With r2SCAN+D3(BJ)-ATM, we obtain for the (11-20) facet of CsNaCd2Sb2 (P-3m1) (d_slab = 4.8 Å) a calculated minimum direct energy gap of 1.136 eV.
With GW (G₀W₀@r2SCAN), we obtain for SnZrO3 (R-3) a calculated minimum direct energy gap of 4.423 eV.
With HSE, we obtain for Sb2Se3 (antimony(III) selenide) (P2_1/m) a calculated minimum direct energy gap of 0.636 eV. Experimentally, Sb2Se3 (orthorhombic, Pnma) has a smallest direct gap of 1.17 eV (298 K).
With HSE, we obtain for In2Al3P2As3 (Imm2) a calculated minimum direct energy gap of 1.821 eV.
With HSE12, we obtain for the (11-20) facet of MgSnF6 (magnesium hexafluorostannate) (R-3) (d_slab = 8.0 Å) a calculated minimum direct energy gap of 7.829 eV.
With HSE, we obtain for BaMgPF (P4/nmm) a calculated minimum direct energy gap of 2.459 eV.
Calculations on the (100) facet of Zn2NBr (Pna2_1) (d_slab = 15.5 Å) with vdW-DF-cx yield a calculated minimum direct energy gap of 1.614 eV. Experiment gives bulk Zn2NBr (Pna21) a band gap of 3.28 eV.
With HSE, we obtain for Cd4ZnS4Se (Imm2) a calculated minimum direct energy gap of 1.977 eV.
Calculations on the (110) facet of antifluorite lithium sulphide (Fm-3m) (d_slab = 4.0 Å) with HSE06@PBE yield a calculated minimum direct energy gap of 4.365 eV.
With PBEsol+D3(BJ), we obtain for Mg2Cd3S5 (R-3m) a calculated minimum direct energy gap of 1.283 eV.
Calculations on BaMgBiH (P4/nmm) with MS-B86bl yield a calculated minimum direct energy gap of 1.107 eV.
Calculations on the (010) facet of CuInS2 (copper indium disulfide) (Pnma) (d_slab = 9.5 Å) with r2SCAN+D3(BJ) yield a calculated minimum direct energy gap of 0.719 eV. In the lab, bulk CuInS2 (tetragonal, I-42d) shows a band gap of 1.5 eV (direct).
Calculations on the (111) facet of Cs2PoI6 (Fm-3m) (d_slab = 20.3 Å) with r2SCAN+rVV10 yield a calculated minimum direct energy gap of 1.807 eV.
With HSE, we obtain for the (11-20) surface of NaF3 (R-3m) (3.7 Å film) a calculated minimum direct energy gap of 4.833 eV.
With r²SCAN, we obtain for the (11-20) facet of Sn2Ge3Se2Te3 (R3m) (d_slab = 6.3 Å) a calculated minimum direct energy gap of 0.969 eV.
With HSE, we obtain for AcZn2VN4 (I-42m) a calculated minimum direct energy gap of 2.776 eV.
Calculations on the (100) surface of NaBGeO4 (I-4) (4.8 Å film) with r²SCAN yield a calculated minimum direct energy gap of 4.981 eV.
With HSE, we obtain for MgZn4S4Te (R3m) a calculated minimum direct energy gap of 1.278 eV.
Calculations on Ba2CaMoO6 (C2/m) with HSE12s+SOC yield a calculated minimum direct energy gap of 3.763 eV.
With HSE, we obtain for the (0001) facet of YBiO3 (R-3) (d_slab = 9.8 Å) a calculated minimum direct energy gap of 3.868 eV. As measured, YBiO3 (defective fluorite-type cubic, Fm-3m) has a smallest direct gap of 3.6 eV (film, spectroscopic ellipsometry and optical transmission).
With r²SCAN, we obtain for the (100) facet of TlSe-type InGaSe2 (I4/mcm) (d_slab = 4.1 Å) a calculated minimum direct energy gap of 0.275 eV.
With GGA-PBEsol, we obtain for CdZn3S3Se (Cm) a calculated minimum direct energy gap of 1.498 eV.
With HSE12, we obtain for the (10-11) surface of SrMg2F6 (P-31m) (13.6 Å film) a calculated minimum direct energy gap of 8.922 eV.
With HSEsol, we obtain for MgZn4Se4Te (Imm2) a calculated minimum direct energy gap of 2.024 eV.